Simulation summary

Task: estimate the PBE result for Mg5CdO6 (C2/m).
Answer: average electron effective mass 0.33 m₀

Task: estimate the PBE result for monoclinic Sr2Bi2O5 (P21/c).
Answer: atomic volume 18 Å3/atom

Task: estimate the SevenNet-0 (machine-learned potential) result for MoN (P63/mmc) (-0.8% uniaxial strain along [11-20]).
Answer: E_strain 0.507 meV/atom and uniaxial stress σ (positive in tension) -2.027 GPa

Task: estimate the PBE result for zinc-blende lithium chloride.
Answer: atomic volume 21 Å3/atom
When LiCl (Fm-3m) is measured, the volume is 17.00 Å³/atom (diffraction).

Task: estimate the PET-MAD-S 1.6 (machine-learned potential) result for rhombohedral ZrMoSi2 (R-3m).
Answer: minimum optical phonon frequency ω_min at the Γ point (imaginary modes negative) 157.8 cm^-1

Task: estimate the AM05 result for W2NbC3 (Immm).
Answer: calculated Eg 0.0 eV

Task: estimate the r²SCAN+rVV10 result for orthorhombic chlorine trifluoride (ClF3) (Cmc21) (remark: doubtful: it relaxed to a cell whose proportions differ from the given one's by over 8%).
Answer: harmonic mean of the directional hole effective masses 3.326 m₀

Q: What does PBEsol give for Fe5Pt3 (Im-3m)?
A: The atomic volume is 13 Å3/atom.

Q: What does PBE+U give for M'-type gadolinium tantalate?
A: The total magnetic moment per atom is 1.2 μB per atom.
Experiment gives GdTaO4 (C2/c) a saturation moment per atom of 1.147 μB (powder, saturating magnetisation at 2 K and 9 T).

Q: What does PBEsol give for Pb3Hg2Te5 (C2/m) (remark: doubtful)?
A: The near-Fermi-level density of states (DOS, window half-width ≈ 0.2 eV) is 0.302 states/eV per atom.

Task: estimate the PBEsol result for triclinic SbTiNbO6 (P-1) (biaxial ε∥ = +1%, (001) plane).
Answer: atomic volume 12 Å3/atom

Q: What does PBEsol give for monoclinic ordered HgSe0.5Te0.5 (P2)?
A: The B0 is 32 GPa.